Calculated properties

A neutral vanadium monovacancy in Al₂O₄V (No. 51) was studied in r²SCAN+U, where its M_tot(with vacancy) − M_tot(pristine) equals 1.02 Bohr magnetons.
Li2Al2VO5 (P2/c) was studied in r²SCAN+U, where its maximum on-site magnetic moment equals 2.10 Bohr magnetons, its saturation magnetic polarisation Js equals 0.00 T and its FM stabilisation energy against the most favourable competing order equals -391 meV per magnetic atom.
Br₂Ge₃I₄ (No. 164) was studied in r²SCAN+D4, where its shear modulus equals 9 GPa.
B₄NiSc (No. 65) was studied in DFT (r2SCAN), where its heat of formation equals -0.60 eV atom⁻¹.
Ba₃KSbTe₂ (No. 9) was studied in r²SCAN+rVV10, where its compression modulus equals 27 GPa.
chalcopyrite AgInSe₂ (No. 122) was studied in r²SCAN+rVV10, where its calculated energy gap equals 0.37 eV. When it is measured, the band gap is 1.23 eV (chalcopyrite, 100 K, optical absorption).
Within DFT (r2SCAN), ordered OsGe₀.₂₅Si₀.₇₅ (No. 166) is found to have a theoretical density of 14.69 g/cm^3, a ΔE vs. competing phases of 97 meV atom⁻¹, a cohesive energy of 6.49 eV atom⁻¹ and a DOS at EF of 0.15 per eV per atom.
Pt₉Rh₃Y₄ (No. 221) was studied in DFT (r2SCAN) (remark: the magnetic order is undecided), where its net magnetization equals 0.00 μB/atom.
Within DFT (r2SCAN), BiNb₃O₁₀ (No. 2) (element: O, face: (1 0 0)) is found to have a surface oxygen vacancy formation energy of -1.77 eV.
Within RPBE, the (112̄0) surface of Al₂Au₃Ga₂Pd₃Zn₂ (No. 164) (slab: large) is found to have a DFT (RPBE) adsorption energy for H* of 0.22 eV, a DFT-RPBE CO adsorption energy of -0.47 eV and a RPBE adsorption energy difference ΔE_H − ΔE_CO of 0.68 eV.
Within DFT (PBEsol), C₆Sb₂Ti₇W₂ (No. 12) is found to have a heat of formation of -0.67 eV atom⁻¹.
Pr2NiSb2 (I-42d) was studied in r²SCAN+rVV10, where its heat of formation equals -1.14 eV atom⁻¹.
Ca₆Ga₂Pt (No. 189) was studied in DFT (r2SCAN) (remark: the magnetic order is undecided), where its net magnetization equals 0.07 μB/atom.
S₂Sc (No. 71) was studied in DFT (r2SCAN), where its net magnetization equals 0.00 μB/atom.
AlSc₉ (No. 38) was studied in DFT (r2SCAN) (remark: the magnetic order is undecided), where its net magnetization equals 0.50 μB/atom.
Within DFT (r2SCAN), the (100) surface of Al₂Mn₃O₁₂Si₃ (No. 230) (remark: may be polar) is found to have a surface energy of 1.59 J m⁻².